DFT results

Compound & Space group & System & Theory & Remark & Result & experiment \\
\hline
rock salt MnO & - & - & HSE & - & optical birefringence at a wavelength of 193 nm based on the HSE06 electronic structure 0.056; real part of the complex refractive index at 193 nm from HSE06 bands 2.59 & - \\
Zn$_2$SnS$_4$ & I-4, No. 82 & - & r²SCAN & - & net spin moment 0.00 μB/atom & - \\
1T-TiSe$_2$ & - & - & GGA-PBEsol & - & cell volume per atom 20.8 Å^3/atom & volume = 21.80 Å³/atom (diffraction) \\
Sn$_3$Sb$_4$ & R-3m, No. 166 & - & r2SCAN+rVV10 & - & shear modulus of elasticity 30 GPa; modulus of elasticity 73 GPa & - \\
CdGa4P4S & R3m & element: P, site: P4 & the Bethe-Salpeter equation for an X-ray absorption spectrum (on r2SCAN's bands) & at one of P's 4 sites & X-ray absorption cross section at the first maximum of the phosphorus K edge from the Bethe–Salpeter equation 0.32 Mb & - \\
Fe$_2$CoAl$_2$B$_2$ & Cmmm, No. 65 & - & r2SCAN+DMFT at 600 K with a fixed double counting, paramagnetic, with an assumed rate for phonons & - & electrical resistivity at 600 K from dynamical mean-field theory 115 uOhm cm & - \\
inverse perovskite Sc$_3$InC & - & - & r2SCAN, quasi-harmonic to first order & - & r2SCAN-calculated average linear thermal expansivity at T = 300 K 8.05 ppm/K; r2SCAN average linear TEC in the range 300–1000 K 9.0 ppm/K; thermodynamic Gruneisen parameter γ$_{th}$ at T = 300 K from the r2SCAN meta-GGA 1.29; r2SCAN thermal pressure coefficient at 300 K 2.47 MPa/K & - \\
infinite-layer SrFeO$_2$ & P4/mmm, No. 123 & - & r2SCAN+U & - & phonon mean free path at 50% cumulative lattice thermal conductivity at 300 K (BTE, r2SCAN+U) 9.3 nm; 4-phonon to total scattering rate ratio τ$_{4ph}$⁻¹/τ$_{tot}$⁻¹ for heat-carrying modes (phonon BTE, r2SCAN+U, 300 K) 8.1 % & - \\
CdGa5O8 & F-43m & - & r²SCAN & - & formation enthalpy -1.83 eV atom⁻¹ & - \\
Mn$_3$TeO$_6$ & R-3, No. 148 & - & r2SCAN+U & - & lowest zone-center optical phonon frequency 118 cm⁻¹ & - \\
NaAlH4 & I41/a & - & QSGW with the vertex & - & E$_g$ (QSGW with vertex corrections) 7.66 eV; minimum direct band gap from QSGW with vertex corrections 7.81 eV & - \\
Cs$_2$KCuF$_6$ & Fm-3m, No. 225 & - & HSE & - & maximum phonon frequency ω$_{max}$ at Γ (HSE06, no NAC) 492 cm⁻¹; maximum IR mode intensity calculated with HSE06 1081 km/mol per formula unit; summed intensity of all IR-active modes per unit volume with the HSE06 hybrid functional 9.25 km/mol per Å³; HSE06 intensity of the strongest IR band as a share of the total IR intensity 64 %; position of the strongest IR peak (HSE06) 456 cm⁻¹ & - \\
NaInSe$_2$ & R-3m, No. 166 & - & r2SCAN+rVV10 & without LO-TO splitting & top zone-centre optical mode 206 cm⁻¹ & - \\
AgCdF3 & R3c & - & r2SCAN+rVV10 & - & K$_0$ 61 GPa & - \\
PdTeBr2 & P-1 & - & r2SCAN+rVV10 & - & lattice thermal conductivity along the a axis at 300 K from the Boltzmann transport equation with r2SCAN 1.98 W/(m·K); lattice thermal cond. κ$_{latt}$ ∥ b (T = 300 K, r2SCAN, Boltzmann eq.) 2.07 W/(m·K); κ$_L$ along c at 300 K (r2SCAN-BTE) 0.87 W/(m·K); thermal-conductivity-weighted median phonon mean free path at 300 K from r2SCAN BTE calculations 14.5 nm; isotope-pure κ$_{ph}$ at T = 300 K, averaged over directions (BTE, r2SCAN) 1.63 W/(m·K); fractional four-phonon contribution to the inverse lifetime of heat-carrying phonons at 300 K from Boltzmann transport theory at the r2SCAN level 10.0 % & - \\
Cd$_2$SnGeP$_4$ & I-4, No. 82 & - & HSE & - & calculated smallest direct band-gap energy E$_g$,dir 1.41 eV; calculated E$_{gap}$ with SO coupling 1.40 eV; crystallographic density D$_x$ 4.68 g/cm^3; decomposition energy ΔE$_d$ (compound minus competing phases) 4 meV per atom & - \\
LaMn$_4$Al$_8$ & I4/mmm, No. 139 & - & r2SCAN+DMFT at 600 K with a fixed double counting & - & resistivity change with the assumed scattering rate scaled by 0.1 11 %; paramagnetic DMFT electronic thermal conductivity at 600 K 10.6 W/(m·K) & - \\
K$_3$NaRu$_2$O$_8$ & C2/c, No. 15 & - & r²SCAN & - & crystallographic density D$_x$ 3.38 g/cm^3; decomposition energy ΔE$_d$ (compound minus competing phases) 21 meV per atom; cohesive energy per atom 4.26 eV atom⁻¹ & - \\
(112)-oriented MgIrIn$_5$ surface & P4/mmm, No. 123 & - & r²SCAN & - & work function 4.06 eV & - \\
CaCu$_2$S$_2$ & P-3m1, No. 164 & - & an optimally tuned hybrid with spin-orbit coupling & - & calculated band gap E$_g$ 2.71 eV & - \\
Ge$_2$TeS & R-3m, No. 166 & - & r²SCAN & - & cell volume per atom 23.0 Å^3/atom & - \\
Al$_2$SnTe & I-42d, No. 122 & - & MPB, on r2SCAN+rVV10 with the gap of HSE06 & - & shortest anomalous-dispersion wavelength λ$_{min}$ of a waveguide 845 nm & - \\
Sr$_4$BiNTe & P4/nmm, No. 129 & - & r2SCAN+rVV10 & - & crystallographic density D$_x$ 5.27 g/cm^3; decomposition energy ΔE$_d$ (compound minus competing phases) 32 meV per atom; cohesive energy per atom 3.85 eV atom⁻¹ & - \\
RbKSbF5 & Cmcm & - & HSE & - & net spin moment 0.00 μB/atom & - \\
Ca$_2$In$_3$Sn$_3$ & R-3m, No. 166 & - & r²SCAN & - & intrinsic resistivity at 300 K 19.9 uOhm cm & - \\
Bi3B5O12 & Pnma & - & HSE & or more & HSE06 electron effective mass along the heaviest direction 50 m_0 & - \\
Rb$_6$MgCl$_8$ & Fm-3m, No. 225 & - & r²SCAN & - & crystallographic density D$_x$ 2.51 g/cm^3; decomposition energy ΔE$_d$ (compound minus competing phases) 26 meV per atom; cohesive energy per atom 3.31 eV atom⁻¹ & - \\
(110)-oriented beta′-AgZn surface & Pm-3m, No. 221 & - & r²SCAN & - & surface energy σ 0.99 J m⁻² & - \\
SrZnGa & Imm2, No. 44 & - & G0W0@r2SCAN & - & G0W0 electron lifetime at 2 eV 5.4 fs; G0W0 electron inelastic scattering length at 2 eV 2.5 nm; G0W0 electron inelastic scattering length at 5 eV 0.9 nm; G0W0 hole lifetime at 2 eV 3.4 fs; inelastic mean free path (IMFP) of 2 eV holes from G₀W₀ 2.2 nm & - \\
Th$_2$N$_2$S & P-3m1, No. 164 & - & r²SCAN & - & shear modulus of elasticity 66 GPa; modulus of elasticity 169 GPa & - \\
(100)-oriented LiCaAl$_3$N$_4$ surface & I4$_1$/a, No. 88 & - & r²SCAN & - & surface energy σ 1.81 J m⁻² & - \\
RbBaMnO$_4$ & Pnma, No. 62 & - & r2SCAN+U & - & cell volume per atom 17.1 Å^3/atom & - \\